La2WN4 in Fddd, (010) slab, 13.3 Å thick film
functional: HISS
remark: doubtful: it includes the strain energy of another functional's geometry
surface formation energy: 1.4 J/m2

Sn2Ge2Se3Te in Pm, Bi_Se (site 4 of 6), 1 of 12 replaced
functional: HSE06 hybrid DFT
remark: doubtful: it includes the strain energy of another functional's geometry
ΔE_sub: 2.0 eV

Ca4LaY3Ir4Zn4 in C2
functional: optB88-vdW
density of states N(E) averaged over approximately E_F ± 0.4 eV: 0.634 states/eV per atom

Ca2MgSe3 in Immm
functional: HSE06 hybrid DFT
formation energy: -1.9 eV per atom

Gd2Ti2O7 pyrochlore
functional: GGA-PBEsol
maximum site-projected spin moment: 6.827 μ_B
observed: ordered moment 6.7 μB (for Gd, give or take 0.1, the largest, on the ordered three quarters of sites, at 0.03 K, by neutron diffraction, on a powder)

ZrMnGe in Pnma, (010) slab, 3.7 Å thick film
functional: vdW-DF-C09
remark: doubtful: it includes the strain energy of another functional's geometry
surface formation energy: 2.4 J/m2

MnBiO4 in I41/amd
functional: DFT-LDA
calculated VBM–CBM gap: 0.0 eV

SrNiAs2 in Cmcm, (100) slab, 8.7 Å thick film
functional: vdW-DF
density of states N(E) averaged over approximately E_F ± 0.2 eV: 0.499 states/eV per atom

La3InO6 in Cmc21, Fe_In, 1 of 4 replaced
functional: r2SCAN meta-GGA
ΔE_sub: -0.2 eV

Ba2F2BrI in P4mm, neutral v_Ba (site 1 of 2), 24-atom supercell
functional: HSE06 hybrid DFT
calculated largest spacing between adjacent energy levels near the Fermi level: 3.040 eV
calculated electronic gap between occupied and empty levels: 1.524 eV
total spin moment m_s of the cell: 2 μ_B
maximum site-projected spin moment: 1.080 μ_B

Mg3Rh3In in R-3m
functional: r2SCAN+D3(BJ)+SOC
density of states N(E) averaged over approximately E_F ± 0.4 eV: 0.286 states/eV per atom

ThAsS in P4/nmm, (100) slab, 7.9 Å thick film
functional: GGA-PBEsol
calculated VBM–CBM gap: 0.2 eV

Au6Ag in P4/mmm, Zn_Ag, 1 of 4 replaced
functional: WC
density of states N(E) averaged over approximately E_F ± 0.4 eV: 0.263 states/eV per atom

SnS2 in Fd-3m, Cu_Sn, 6.25% Cu-doped
functional: rVV10+U
total spin moment m_s of the cell: 0.996 μ_B
maximum site-projected spin moment: 0.260 μ_B

Pb4SnTe5 in I4/mmm
functional: HSEsol
calculated smallest direct gap: 0.826 eV
orientationally averaged effective hole mass (harmonic average): 0.129 m_e
observed: Pb0.8Sn0.2Te (alloy, Fm-3m): band gap 0.21 eV (300 K, p-type, near-surface region, from extrapolation of capacitance curve, electrolyte capacitance-voltage)

γ-CuMoO4, N_O (site 6 of 12), 1 of 24 replaced
functional: GW (G₀W₀@r2SCAN)
remark: doubtful
calculated largest spacing between adjacent energy levels near the Fermi level: 1.212 eV

Ba6Au2Al in Fmmm, neutral v_Ba (9-fold site), 27-atom supercell
functional: HSE06 hybrid DFT
density of states N(E) averaged over approximately E_F ± 0.4 eV: 0.755 states/eV per atom

Sr4AuZn3 in Pmm2, neutral Zn vacancy (site 3 of 3), 32-atom cell
functional: HSE06 hybrid DFT
density of states N(E) averaged over approximately E_F ± 0.4 eV: 0.667 states/eV per atom

hcp Ni in P63/mmc, (10-11) surface, 9.4 Å film
functional: EAM (force field)
surface formation energy: 1.8 J/m2
observed: Ni (Fm-3m): mean surface energy 2.28 J/m² (crystal-vapor)

ZnAl2O4 spinel in Fd-3m, Rh substituting for Al, 1 in 8
functional: r2SCAN meta-GGA
ΔE_sub: 6.1 eV

NaLiZnSe2 in C2/m, (110) slab, 7.6 Å thick film
functional: HSE06 hybrid DFT
surface formation energy: 0.5 J/m2

ZrPd5Ag2 in I4/mmm, neutral H_i, 32-atom supercell
functional: SG4
density of states N(E) averaged over approximately E_F ± 0.4 eV: 0.366 states/eV per atom

Pt2Cu3 in P42/m
functional: MEAM (force field)
lowest zone-centre optic mode frequency (negative when imaginary): 89.21 cm⁻¹

LaCuS2 in R-3m
functional: r2SCAN meta-GGA
atomic volume: 30 Å³ per atom
observed: LaCuS2 (P21/c): volume 20.86 Å³/atom (diffraction)